Computed values

* B2 NiAl in Pm-3m, +1% uniaxial strain along [110]: HSE06 volume 11.8 Å³ per atom [experimental value: unstrained NiAl (Pm-3m): volume 11.96 Å³/atom (diffraction)]
* In4SSn2Te in I-4, #82: PET-MAD-S 1.6 (machine-learned potential) elastic constant C44 24.56 GPa, Poisson's ratio (Hill average) 0.305, longitudinal speed of sound in a polycrystal 3.464 km/s, transverse speed of sound in a polycrystal 1.834 km/s, elastic Debye temperature 189.2 K
* trirutile zinc tantalate: TASK (remark: doubtful) mean electron effective mass 2.52 electron masses
* lutetium orthoniobate (LuNbO4) in Cmcm, #63: PBEsol volume 15.4 Å³ per atom
* Cu2S4SiSr in I-42m, #121, +3.6% biaxial strain parallel to (001), zero out-of-plane strain: PBEsol+D3(BJ)+U computed smallest direct gap 1.681 eV [experimental value: unstrained Cu2S4SiSr (P31): smallest direct gap 3.4 eV (powder, diffuse reflectance)]
* Ta2Fe3Mn in R-3m: r²SCAN (remark: without LO-TO splitting) highest zone-center phonon frequency 413 cm⁻¹
* SSe2Sn4Te in Cmmm, #65: r²SCAN lowest optical phonon at the zone centre (negative if imaginary) -61.66 cm⁻¹
* Al3GaGe4Pt4 in P-43m, #215: PBEsol (remark: doubtful) density of states within about 0.4 eV of the Fermi level 0.307 states/eV per atom
* Pb3CdSe4 in C2/m: PET-OMAD-S (machine-learned potential) lowest optical phonon at the zone centre (negative if imaginary) 44.98 cm⁻¹
* Al2CuPt in I-4m2, #119: r²SCAN density 9.481 g/cm³, mean distance to the nearest neighbour 2.643 Å, lattice constant a 3.737 Å, lattice constant c 7.840 Å, mean distance from the Cu site to its 12 nearest neighbours 2.686 Å
* Ga3Bi3Te4Se2 in P-1: r2SCAN+SOC (remark: doubtful: it includes the strain energy of another functional's geometry) energy of mixing from GaBiTe2 and GaBiSe2 in the R-3m structure 14.14 meV/atom
* LiNSr2Te in P4/mmm, #123: PBEsol (remark: without LO-TO splitting) highest zone-center phonon frequency 358 cm⁻¹
* C2Ge2TiV3 in P3m1, #156: PET-OMat-S (machine-learned potential) volume 12.2 Å³ per atom
* Mo5NbW2 in C2/m, #12: HSE06 density of states within about 0.2 eV of the Fermi level 0.392 states/eV per atom
* C3HfMoTi in Imm2, #44: HSE12s computed band gap 0.00 eV
* 3R-TaS2 in R3m: r2SCAN+D3(BJ) lattice constant a 3.319 Å, lattice constant c 18.32 Å, density 6.985 g/cm³, mean distance to the nearest neighbour 2.466 Å, shortest distance from Ta to its first shell of neighbours 2.465 Å, longest distance from Ta to its first shell of neighbours 2.467 Å [experimental value: a = 3.32, c = 17.9 Å (3R); TaS2 (phase not stated): density 6.86 g/cm³]